Calculated properties

DFT (r2SCAN) run on SrCaBi (space group No. 139) finished: magnetic moment = 0.00 μ_B/atom
DFT (r2SCAN) run on PdAl2 (space group Fm-3m) finished: cell volume per atom = 17.1 Å^3/atom
DFT-PBE run on NaBaPO4 (space group P3m1) finished: magnetic moment = 0.00 μ_B/atom
DFT-PBE run on ZrFe2Ir5 (space group No. 139) finished: enthalpy of formation = -0.38 eV per atom
r²SCAN+rVV10 run on CsHgBr3 (space group No. 194) finished: calculated minimum vertical gap between the valence and conduction bands = 2.05 eV [measured: CsHgBr3 (trigonal noncentrosymmetric, P32): band gap = 3.0 eV (powder, UV-vis diffuse reflectance)]
r²SCAN+rVV10 run on FeRh2O5H (space group No. 164) finished: density ρ = 6.35 g/cm³, decomposition energy (negative if stable) = 60 meV per atom, atomization energy per atom = 4.84 eV per atom
DFT (r2SCAN) run on Y3CI3 (space group C2/m) finished: enthalpy of formation = -1.16 eV per atom
r²SCAN+D4 run on Ge2HS4Cl (space group P1) finished: density ρ = 2.80 g/cm³, decomposition energy (negative if stable) = 3 meV per atom
DFT (r2SCAN) run on Pb2FeSbO6 (space group No. 146) finished: largest local moment = 3.87 μ_B, μ_0M = 0.00 T, energetic preference for ferromagnetism over the lowest-lying alternative ordering = -54 meV per magnetic atom
DFT (r2SCAN) run on La6Ru3I2 (space group C2/m) finished: density ρ = 6.04 g/cm³, decomposition energy (negative if stable) = 47 meV per atom, atomization energy per atom = 4.77 eV per atom, density of states at the Fermi level = 0.49 per eV per atom
r²SCAN+rVV10 run on lutetium(III) selenide (Lu2Se3) (space group No. 12) finished: enthalpy of formation = -2.03 eV per atom
DFT (r2SCAN) run on YCdPb (space group No. 186) finished: density ρ = 8.66 g/cm³, atomization energy per atom = 3.06 eV per atom, density of states at the Fermi level = 0.371 per eV per atom
r²SCAN+rVV10 run on La2NbReN6 (space group No. 146) finished: enthalpy of formation = -1.23 eV per atom
DFT (r2SCAN) run on YAuIn (space group No. 216) finished: enthalpy of formation = -0.78 eV per atom
DFT (r2SCAN) run on MnRuO4 (space group I41md) finished: cell volume per atom = 9.9 Å^3/atom
hybrid DFT (HSE06) run on Cs2MgI4 (space group No. 40) finished: calculated bandgap = 4.91 eV
DFT (r2SCAN) run on LaAgZn3 (space group No. 107) finished: density ρ = 7.26 g/cm³, decomposition energy (negative if stable) = 40 meV per atom, atomization energy per atom = 2.53 eV per atom, density of states at the Fermi level = 0.81 per eV per atom
DFT (r2SCAN) run on BaGaSnH (space group No. 156), element: H finished: average binding energy of the H atoms = 0.50 eV per atom, ΔV/V_0 on H insertion (V_0 = volume of the H-free host) = 1.2 %, energy above competing phases after complete H removal = 9 meV per atom, absolute H-induced volumetric strain relative to the emptied crystal = 1.2 %, average H binding energy = 0.50 eV
r²SCAN+rVV10 run on Cs2RbBiCl6 (space group P21/c) finished: modulus of rigidity (G) = 5 GPa, E-modulus = 14 GPa
r²SCAN fit to orders, Monte Carlo run on Cr2V3Se6 (space group No. 146), transition: Curie finished: T_C (energy-mapping method) = 325 K
DFT (r2SCAN) run on K2MoO4 (space group P-3m1) finished: magnetic moment = 0.00 μ_B/atom
r²SCAN0 run on K3BF6 (space group Fm-3m) finished: cell volume per atom = 13.5 Å^3/atom
r²SCAN+rVV10 run on LaRhSe (space group P213) finished: enthalpy of formation = -1.24 eV per atom
r²SCAN+rVV10 run on KCrAs (space group No. 129) finished: density ρ = 3.78 g/cm³, decomposition energy (negative if stable) = -11 meV per atom, atomization energy per atom = 2.99 eV per atom, density of states at the Fermi level = 0.45 per eV per atom
r²SCAN+D4 run on alpha-arsenic triselenide finished: magnetic moment = 0.00 μ_B/atom
DFT (r2SCAN) run on La6Mg2As7 (space group R-3) finished: calculated bandgap = 0.00 eV
r²SCAN+U run on NaCoF6 (space group No. 166) finished: enthalpy of formation = -1.87 eV per atom
hybrid DFT (HSE06) run on ThTiN3 (space group No. 55) finished: calculated bandgap = 1.18 eV
DFT-PBE run on Heusler NdAu2In, without spin polarization finished: enthalpy of formation = -0.69 eV per atom
r²SCAN+U run on NaFe5O8 (space group F-43m) finished: density ρ = 4.59 g/cm³, decomposition energy (negative if stable) = 71 meV per atom
r²SCAN+U run on ZnFeInO4 (space group R3m) finished: cell volume per atom = 11.9 Å^3/atom
DFT (r2SCAN) run on CoTeSe (space group No. 14) finished: cell volume per atom = 19.9 Å^3/atom